Benchmark for EuBi2O4I (P4/mmm)

Lattice constant c
- calculated, GGA-PBE: 9.789 Å
- calculated, GGA-PBEsol: 9.533 Å
- experiment: 9.582 Å (diffraction)

Volume
- calculated, LDA+U: 17.9 Å³/atom
- calculated, GGA-PBE: 19.39 Å³/atom
- calculated, HSE: 18.71 Å³/atom
- calculated, MACE-MPA-0 (machine-learned potential): 19.44 Å³/atom
- calculated, r²SCAN: 18.88 Å³/atom
- calculated, GGA-PBEsol: 18.34 Å³/atom
- experiment: 18.52 Å³/atom (diffraction)

Lattice constant a
- calculated, GGA-PBE: 3.981 Å
- calculated, GGA-PBEsol: 3.924 Å
- experiment: 3.932 Å (diffraction)